Within MACE-MPA-0+D3(BJ) (machine-learned potential), MgZn3S4 (P3m1) (+2% biaxial strain in the (0001) plane) (remark: without LO-TO splitting) is found to have a highest optical phonon frequency at Γ of 359 1/cm.
Within PBE+D3(BJ), MoW₃S₆Se₂ (Cm) ([001] axis strained uniaxially by +0.8%) is found to have a directional harmonic mean hole mass ⟨1/mh*⟩⁻¹ of 0.700 m0, a strain energy Es of 0.731 meV/atom and a σ_uniaxial (tensile > 0) of 1.744 GPa.
selenium (Se) (C2/m) was studied in TPSS (remark: doubtful), where its average DOS within approximately ±0.2 eV of the Fermi level equals 0.151 states/eV per atom.
Within GFN1-xTB (tight binding), InGaAlP3 (P3m1) is found to have an average volume per atom of 23.2 A^3/atom.
B11 TiAg (P4/nmm) (-0.75% uniaxial strain along [100]) was studied in TPSS, where its computed E_gap equals 0.00 eV.
Th₂CoAu₃ (P6̄m2) was studied in MACE-MPA-0 (machine-learned potential), where its ΔHf equals -0.48 eV per atom.
Within PBEsol, InGa₃N₃As (P3m1) ([0001] axis strained uniaxially by +1.2%) is found to have an average volume per atom of 15.0 A^3/atom.
PbSi₄C₅ (I4̄m2) was studied in PET-OMat-S (machine-learned potential), where its Hill shear modulus equals 142.7 GPa, its Young's modulus (Voigt–Reuss–Hill average) equals 337.4 GPa, its C11 equals 403.6 GPa, its C12 equals 22.94 GPa, its C13 equals 105.8 GPa and its C33 equals 314.0 GPa.
Within LDA, chalcopyrite CuAlS2 (I-42d) is found to have an average volume per atom of 17.7 A^3/atom. When it is measured, the volume is 18.38 Å³/atom (diffraction).
Within PBEsol, Li₂LuInI₆ (Fm3̄m) is found to have a computed E_gap of 1.69 eV.
lithium zinc thiophosphate (LiZnPS₄) (I4̄) (biaxially strained by -4.5% in the (001) plane) was studied in PBEsol, where its static dielectric constant equals 7.7.
Within PBEsol, K₅SnAs₃ (P2₁/c) is found to have a me* of 0.13 m0.
TaNbC₂ (Fd3̄m) was studied in PBE, where its average volume per atom equals 11.2 A^3/atom.
Within r²SCAN, Fe₅Co₄Mn (P4/mmm) is found to have an average DOS within approximately ±0.2 eV of the Fermi level of 0.400 states/eV per atom, a spin polarisation near the Fermi level of -11.72 % and a largest on-site spin moment of 3.027 μ_B.
Within PET-OMat-S (machine-learned potential), rock-salt nickel oxide (remark: not the ground state) is found to have a longitudinal sound speed in the polycrystalline material of 6.720 km s⁻¹, a polycrystalline transverse sound velocity of 3.698 km s⁻¹ and an elastic-constant Debye temperature TD of 580.8 K. Experiment gives it a longitudinal speed of sound of 6.58 km/s (298 K), a transverse speed of sound of 3.68 km/s (293 K) and a Debye temperature of 578 K (NaCl structure, from elastic constants, from measured elastic constants).
TiTa₃NbC₅ (R3m) ([0001] axis strained uniaxially by -3%) was studied in PBEsol, where its a equals 3.151 angstrom, its c-axis lattice parameter equals 37.08 angstrom, its density equals 11.62 g/cm3, its mean distance to the closest neighbouring atom equals 2.192 angstrom, its shortest center-to-vertex distance in the Nb coordination polyhedron equals 2.211 angstrom and its longest Nb–neighbour distance in the first coordination sphere equals 2.220 angstrom.
Within PBEsol, BaSrHfTiO₆ (P4/nmm) is found to have a bulk elastic modulus of 174 GPa.
Within PBEsol, LaScAlBiO₆ (Pm) is found to have a directional harmonic mean hole mass ⟨1/mh*⟩⁻¹ of 2.351 m0.
rock-salt silicon carbide was studied in optB88-vdW (remark: doubtful: it includes the strain energy of another functional's geometry), where its ΔHf equals 0.56 eV per atom. Experiment gives SiC (phase not stated) a formation enthalpy of -65 kJ/mol (298 K).
Ca3Ti2SnO9 (Amm2) was studied in PBE, where its me* equals 1.41 m0.
Within PBEsol, HfZrTi₂O₈ (Pmm2) ([001] axis strained uniaxially by +1.2%) is found to have an a of 3.859 angstrom, a lattice parameter b of 3.876 angstrom, a c-axis lattice parameter of 10.22 angstrom, a density of 5.362 g/cm3, a mean distance to the closest neighbouring atom of 1.982 angstrom and a shortest center-to-vertex distance in the O coordination polyhedron of 1.942 angstrom.
Within revTPSS, Pb₂ZrSnO₆ (R3m) is found to have an average volume per atom of 14.4 A^3/atom.
Within AM05, Si₂GeP₄ (P2₁/m) ([001] axis strained uniaxially by +4.5%) is found to have a computed E_gap of 0.00 eV.
W₂AuAl₅ (P4/mmm) was studied in RPBE (remark: doubtful), where its average DOS within approximately ±0.2 eV of the Fermi level equals 0.201 states/eV per atom.
Within PET-MAD-S 1.6 (machine-learned potential), TiSnS4 (Imma) (remark: without LO-TO splitting) is found to have a highest optical phonon frequency at Γ of 366 1/cm.
Sn₃Se₄Te₂ (P3̄m1) was studied in LDA, where its average DOS within approximately ±0.2 eV of the Fermi level equals 0.295 states/eV per atom.
Pb₂SnTiO₆ (R3m) (biaxially strained by +1% in the (0001) plane) was studied in PBE (remark: without LO-TO splitting), where its highest optical phonon frequency at Γ equals 722 1/cm.
Within HSE06@PBE, Sn2SSe3 (P3m1) (-2.25% biaxial strain in the (0001) plane) is found to have a computed E_gap of 1.04 eV.
Within PBE, laffittite (AgHgAsS₃) is found to have an a of 6.784 angstrom, a lattice parameter b of 11.51 angstrom, a c-axis lattice parameter of 7.900 angstrom, a density of 5.616 g/cm3, a mean distance to the closest neighbouring atom of 2.374 angstrom and a ∠(a, c) of the conventional cell of 113.2 °. In experiments on it, a = 6.643, c = 7.732 Å (X-ray diffraction, on the paper's own axes) and the density is 6.11 g/cm³ (laffittite).
TeSe₅ (P1) ([001] axis strained uniaxially by -3%) was studied in PBEsol (remark: without LO-TO splitting), where its highest optical phonon frequency at Γ equals 208 1/cm.
Within r²SCAN, Hf₂GeSiSe₂ (P4̄m2) (using the Hf₂GeSiTe₂ cell parameters) (remark: doubtful: it relaxed to a cell whose proportions differ from the given one's by over 8%) is found to have a computed E_gap of 0.00 eV.
MoAl₃ (P4/mmm) was studied in PET-OMat-S (machine-learned potential), where its average volume per atom equals 16.0 A^3/atom. In experiments on MoAl3 (Cm), the volume is 15.11 Å³/atom (diffraction).